Simulation summary

When a (112̄0)-oriented surface of FeSb (P6₃/mmc) (8.0 Å thick) is calculated with GGA-PBEsol, the calculated E_g is 0.00 eV.
We ran GGA-PBEsol on the (110) surface of InBi (F-43m) (4.7 Å film) and found that its calculated E_g is 0.75 eV.
When a (100)-oriented surface of stishovite (SiO₂) (6.3 Å thick) is calculated with HSE06@PBE, the calculated E_g is 6.61 eV. In the lab, bulk SiO2 (P42/mnm) shows an optical gap of 8.75 eV (single crystal, 290 K, optical absorption threshold).
We ran HSE06@PBE on a (001)-oriented surface of rutile GeO₂ (P4₂/mnm) (5.8 Å thick) and found that its calculated E_g is 4.23 eV. Experimentally, bulk GeO2 (rutile, P42/mnm) has a band gap of 4.68 eV.